crystal & symmetry & case & method & remark & highest phonon wavenumber at q = 0 (without LO–TO splitting) [cm^-1] & observed \\
\hline
Li$_3$Lu$_2$ScTe$_6$ & P$\bar{3}$1m, #162 & - & r²SCAN & without LO-TO splitting & 280 & - \\
CaLi$_2$Zn$_2$ & I4/mmm, #139 & with the lattice vectors of CaCu$_2$Zn$_2$ & r²SCAN & without LO-TO splitting & 444 & - \\
Te & P3$_1$21, #152 & - & optB88-vdW & without LO-TO splitting & 126 & highest zone-centre phonon 141.2 cm⁻¹ (powder, Raman) \\
SrZrO$_3$ & Pnma, #62 & - & r²SCAN & without LO-TO splitting & 788 & - \\
Mo2PtAg & Pmm2 & - & GGA-PBEsol & without LO-TO splitting & 236 & - \\
CdCu & P4/mmm & - & N12 & without LO-TO splitting & 169 & - \\
B2 RuAl & - & - & PET-OMAD-S (machine-learned potential) & without LO-TO splitting & 317 & - \\
CaPdSn & P4/nmm, #129 & - & GGA-PBEsol & without LO-TO splitting & 187 & - \\
FeCoAl$_2$ & Fm$\bar{3}$m, #225 & - & DFT-LDA & without LO-TO splitting & 378 & - \\
K$_2$BaMo$_2$O$_8$ & R$\bar{3}$m, #166 & under uniaxial strain of +2% in the [1$\bar{1}$00] direction & r²SCAN & without LO-TO splitting & 919 & - \\
V2In & I4/mmm & -2% biaxial strain in the (001) plane & PET-MAD-S 1.6 (machine-learned potential) & without LO-TO splitting & 342 & - \\
alpha-SnSe & Pnma & +0.8% uniaxial strain along [100] & r2SCAN+rVV10 & without LO-TO splitting & 193 & - \\
Cu$_2$ZnSiO$_4$ & C2/m, #12 & - & r²SCAN & without LO-TO splitting & 785 & - \\
ZrAu$_2$Al & Fm$\bar{3}$m, #225 & - & GGA-PBEsol & without LO-TO splitting & 200 & - \\
Ba$_2$InO$_3$Br & P4/nmm, #129 & (001) in-plane biaxial strain of -2% & r²SCAN & without LO-TO splitting & 571 & - \\
Ba$_2$SnNbO$_6$ & Fm$\bar{3}$m, #225 & - & GGA-PBEsol & without LO-TO splitting & 721 & - \\
Zr8AgAuIn2 & C2/m & +3% biaxial strain in the (001) plane, other dimensions held & GGA-PBEsol & without LO-TO splitting & 198 & - \\
Li$_3$Ga & Fm$\bar{3}$m, #225 & -3.6% (110) biaxial strain, out-of-plane dimension fixed & GGA-PBEsol & without LO-TO splitting & 439 & - \\
CrMn2Ni & P4/mmm & +1.5% uniaxial strain along [100] & MEAM (force field) & without LO-TO splitting & 293 & - \\
Ga$_3$AlP$_2$Sb$_2$ & Cmm2, #35 & +4.5% strain along [001], no Poisson relaxation & GGA-PBEsol & without LO-TO splitting & 363 & - \\
romarchite (SnO) & - & - & optB88-vdW & without LO-TO splitting & 430 & - \\
LaNiBi & F$\bar{4}$3m, #216 & - & HSE & without LO-TO splitting & 141 & - \\
Hg5SSeTe3 & R3m & -1% uniaxial strain along [0001] & SOGGA & without LO-TO splitting & 246 & - \\
RbMg4P2As & P4/mmm & +3.6% uniaxial strain along [100] & r²SCAN & without LO-TO splitting & 363 & - \\
Cd$_2$Zn$_2$S$_3$Te & R3m, #160 & - & Stillinger-Weber (force field) & without LO-TO splitting & 439 & - \\
BaSr$_3$Zn$_2$ & P4mm, #99 & under uniaxial strain of -1% in the [001] direction & GGA-PBEsol & without LO-TO splitting & 116 & - \\
Pt$_3$Rh & Pm$\bar{3}$m, #221 & under 6 GPa pressure & GGA-PBEsol & without LO-TO splitting & 222 & - \\
BaGeAs$_2$O$_8$ & C2/m, #12 & (001) in-plane biaxial strain of +1% & r²SCAN & without LO-TO splitting & 928 & - \\
ZrTiS$_6$ & Pm, #6 & shear strain of +3.6% between the [010] and [001] directions & PET-OMat-S+D3(BJ) (machine-learned potential) & without LO-TO splitting & 550 & - \\
Fr$_3$CsBr$_4$Cl$_4$ & Amm2, #38 & - & GGA-PBEsol & without LO-TO splitting & 241 & - \\
full-Heusler MnCo$_2$Al & - & (111) in-plane biaxial strain of +2.4% & GGA-PBEsol & without LO-TO splitting & 362 & - \\
BaRaCaSO$_6$ & F$\bar{4}$3m, #216 & - & r²SCAN & doubtful: two programs disagree under PBEsol; without LO-TO splitting & 707 & - \\